DFT results

At the PBEsol level, the (010) face of SnIn (C2/m, No. 12) (5.1 Å slab) shows a mean distance to the nearest neighbour of 3.176 Å, a distance between the film's outermost nuclei of 3.239 Å and a shortest distance between two atoms of 3.030 Å.
According to LDA, SrCu2As2 (I4/mmm) has a density of states within about 0.4 eV of the Fermi level of 0.355 states/eV per atom.
At the PET-OMat-S (machine-learned potential) level, Mn substituting for Mo in WMo2TaN4 (P-6m2) (1 in 8) shows a substitution energy of 0.39 eV.
At the r2SCAN level, a neutral Ta vacancy defect in NbTaVC3 (P-1, No. 2) (supercell size: 24 atoms) shows a density of states within about 0.4 eV of the Fermi level of 0.333 states/eV per atom.
At the PBE level, a slab model of the (001) surface of Hg (≈8 Å thick, Hg → In substitution at the outermost Hg sites) shows a calculated band gap of 0.00 eV.
According to PBE+D3(BJ), In3GaSe3S (Pm) has an electron effective mass of 0.09 electron masses.
According to PBEsol, the (001) surface of HfZrO4 (P-421m) (6.4 Å film) has an ionization energy of 6.40 eV.
At the LDA level, an Al-on-Zn substitution in 2H-ZnS (1 of 18 replaced) (remark: doubtful: it includes the strain energy of another functional's geometry) shows a substitution energy of 1.01 eV.
According to LDA, the (010) face of Mg4Se3Te (Cm, No. 8) (8.6 Å slab) (remark: doubtful: it includes the strain energy of another functional's geometry) has a surface energy of 0.50 J/m².
At the PBEsol level, a Ti-on-Hf substitution in ZrHfCN (P3m1, No. 156) (1 of 9 replaced) shows a substitution energy of 0.57 eV.
At the PBEsol level, a Mn-on-Li substitution (site 1 of 2) in NbTaLi2O6 (R3, No. 146) (1 of 8 replaced) (remark: doubtful: the moment doesn't fit the electron count, so bands are partly filled on this k-mesh) shows a calculated widest gap near the Fermi level of 1.180 eV and a calculated gap between filled and empty levels of 0.000 eV.
According to PBEsol, a neutral Lu vacancy defect in cubic Laves phase Al2Lu (Fd-3m, No. 227) (supercell size: 24 atoms) has a density of states within about 0.4 eV of the Fermi level of 0.436 states/eV per atom.
At the r2SCAN level, B substituting for C in HfZrC2 (R-3m) (1 in 32) (remark: doubtful: the k-mesh, or the interpolation on it, may be too coarse) shows a density of states within about 0.4 eV of the Fermi level of 0.110 states/eV per atom.
At the MACE-MPA-0 (machine-learned potential) level, BiSbSeTe2 (Cm, No. 8) shows a formation energy of -0.26 eV per atom.
According to PBEsol, the (010) surface of orthorhombic TiNiSi (Pnma) (5.4 Å film) has a mean distance to the nearest neighbour of 2.343 Å, a distance between the film's outermost nuclei of 3.968 Å and a shortest distance between two atoms of 2.248 Å.
At the r2SCAN+SOC level, a neutral Zr vacancy defect in TiZrSi4 (Amm2, No. 38) (supercell size: 30 atoms) shows a density of states within about 0.4 eV of the Fermi level of 0.256 states/eV per atom.
At the PBEsol level, the (001) surface of clinopyroxene MgGeO3 (C2/c) (7.6 Å film) shows an ionization energy of 6.60 eV.
According to r2SCAN, the (100) face of ε-Ti2N (9.9 Å slab) has a surface energy of 3.01 J/m².
According to PBE, a Ga-on-Al substitution (next to 9 Al and 5 Ru) in Al3Ru2 (I4/mmm, No. 139) (1 of 27 replaced) (remark: doubtful: it includes the strain energy of another functional's geometry) has a substitution energy of 0.61 eV.
According to PBEsol, ScInAl2O6 (P-3m1) has a static dielectric constant of 13.3.
According to r2SCAN, Mn6YSi4Ge2 (P6/mmm, No. 191) has a calculated band gap of 0.00 eV.
According to PBEsol, the (010) face of MoTi3N2 (Imm2, No. 44) (4.2 Å slab) has a surface energy of 2.06 J/m².
At the PBE level, TiPbO3 (R3m, No. 160) shows a volume of 12.9 Å³ per atom. Experimentally, TiPbO3 (P4mm) has a volume of 12.67 Å³/atom (158 K, diffraction).
At the LDA level, a freestanding sheet of TiPbCl6 (R3, No. 146) (2 layers thick) (remark: doubtful) shows an electron affinity of 5.97 eV.
At the optB88-vdW level, Pb2Ge2SeS2Te3 (Cm, No. 8) (remark: doubtful: it includes the strain energy of another functional's geometry) shows an energy of mixing from Pb2Ge2Se3Te3 and Pb2Ge2S3Te3 in the Cm structure of 8.339 meV/atom.
At the PBE level, a Cd-on-Al substitution (4-fold site) in Al2NP (P3m1, No. 156) (dopant: Cd, 5.56%) (remark: doubtful: the moment doesn't fit the electron count, so bands are partly filled on this k-mesh) shows a net spin moment of the cell of 0.630 μB and a largest spin moment on one atom of 0.056 μB.
At the PBEsol level, the (010) face of SiC (Cm, No. 8) (7.2 Å slab) shows a density of states within about 0.2 eV of the Fermi level of 0.225 states/eV per atom.
According to LDA, a freestanding sheet of SnS2 has an ionization energy of 6.88 eV.
At the PBEsol level, the (11-20) face of PtSTe (P3m1, No. 156) (3.8 Å slab) shows a surface energy of 0.64 J/m².
At the PBE level, VS2O8 (R3) shows a lattice constant a of 8.416 Å and a lattice constant c of 22.10 Å.
According to SevenNet-l3i5 (machine-learned potential), La2OS2 (Pnma, No. 62) has a volume of 23.3 Å³ per atom.
At the PBE+D3(BJ) level, a neutral Se-on-S antisite defect (site 4 of 7) in Sn3HfS7Se (P3m1, No. 156) (supercell size: 36 atoms) shows a mean outward shift of the defect site's first shell of neighbours of 0.037 Å and a largest shift of a host atom of 0.041 Å.